Calculations on InGa2N3 (space group P3m1) (-1.2% biaxial strain in the (0001) plane) with hybrid DFT (HSE06) yield a calculated VBM–CBM gap of 1.57 eV.
Calculations on HgSnSe (space group Cmme, no. 67) with HISS+SOC yield a calculated VBM–CBM gap of 0.00 eV.
With DFT (r2SCAN), we obtain for hexagonal Ga2S3 (space group P61) (remark: without LO-TO splitting) a highest phonon wavenumber at q = 0 (without LO–TO splitting) of 406 cm⁻¹. Measurements on Ga2S3 (Cc) find a highest zone-centre phonon of 411 cm⁻¹ (powder, infrared spectroscopy).
With CAM-B3LYP, we obtain for CdBe4S2Se3 (space group Imm2, no. 44) a calculated min. direct gap of 6.044 eV.
With hybrid DFT (HSE06), we obtain for wurtzite magnesium telluride (+1.5% biaxial strain parallel to (0001)) a calculated min. direct gap of 3.121 eV, an energy difference ΔE with respect to the unstrained lattice of 2.988 meV per atom and an average of the two in-plane principal stresses (tension taken as positive) of 0.954 GPa. When unstrained MgTe (β, wurtzite, P63mc) is measured, the band gap is 3.49 eV (direct).
Calculations on BaSrAgBi (space group F-43m, no. 216) ((111) in-plane biaxial strain of +4.5%, no out-of-plane cell relaxation) with DFT (r2SCAN) (remark: without LO-TO splitting) yield a highest phonon wavenumber at q = 0 (without LO–TO splitting) of 91 cm⁻¹.
Calculations on Hf2PbGeO8 (space group Cmm2, no. 35) (in the Hf2SnGeO8 lattice) with HSE03 yield a calculated VBM–CBM gap of 3.04 eV.
Calculations on TaNb2Ga (space group P4/mmm) with PBEsol+DMFT yield a largest long-lived d-shell local moment in the paramagnetic state of 0.076 Bohr magnetons, a max. instantaneous d moment of 1.741 Bohr magnetons and a quasiparticle mass enhancement of 1.075.